Simulation summary

Task: estimate the HSE result for monoclinic RbLiZnS2 (C2/c) (+3% biaxial strain parallel to (100)).
Answer: calculated band gap 3.61 eV

Q: What does GGA-PBEsol give for diamond cubic Sn (-1.2% biaxial strain parallel to (001))?
A: The volume is 34.4 Å³/atom.
As measured, unstrained Sn (Fd-3m) has a volume of 34.19 Å³/atom (diffraction).

Q: What does HSE give for hexagonal CaAu2Al (P6_3/mmc)?
A: The density of states within about 0.2 eV of the Fermi level is 0.304 states/eV per atom, the shear modulus (Hill average) is 35.05 GPa, the Young's modulus (Hill average) is 88.11 GPa, the elastic constant C11 is 146.3 GPa, the elastic constant C12 is 66.40 GPa and the elastic constant C13 is 34.01 GPa.

Q: What does r²SCAN give for orthorhombic ScInZnSe3 (Cmcm) (+2% equibiaxial strain in (010), other strain components zero)?
A: The calculated smallest direct gap is 1.482 eV.

Q: What does G0W0+BSE give for rock-salt MgSe (-1% biaxial strain parallel to (001))?
A: The refractive index at 589 nm with excitons is 2.753.
Experiment gives unstrained MgSe (rock salt, Fm-3m) a refractive index of 2.44 (at 589 nm).

Task: estimate the HSE result for LaCoP (I41md) (on the lattice of LaRhP).
Answer: lowest optical phonon at the zone centre (negative if imaginary) 96.32 cm⁻¹

Task: estimate the DFT-LDA result for cubic CoPt3 (Pm-3m) (-3% biaxial strain parallel to (001)).
Answer: net magnetic moment 0.68 μB/atom
In the lab, unstrained Co0.25Pt0.75 (Pm-3m) shows a saturation moment per atom of 0.7 μB.

Q: What does r²SCAN+rVV10 give for trigonal CsCdTlCl6 (P312) (-1.5% biaxial strain parallel to (0001))?
A: The calculated smallest direct gap is 2.940 eV.

Q: What does GW (G₀W₀@PBEsol) give for rhombohedral Rb2HfI6 (R-3)?
A: The calculated smallest direct gap is 3.877 eV.

Q: What does r²SCAN give for cubic YIn3N4 (P-43m)?
A: The density is 6.255 g/cm³, the mean distance to the nearest neighbour is 2.186 Å, the lattice constant a is 5.065 Å and the mean distance from In to its 4 nearest neighbours is 2.178 Å.

Q: What does HSE12+SOC give for cubic HfPtNiZn (F-43m)?
A: The bulk modulus is 176 GPa.

Q: What does HSE06+BSE give for tetragonal Cs2TaOBrF4 (I4mm)?
A: The binding energy of the lowest direct exciton is 2.469 eV, the energy of the lowest bright exciton is 4.305 eV and the refractive index at 589 nm with excitons is 1.629.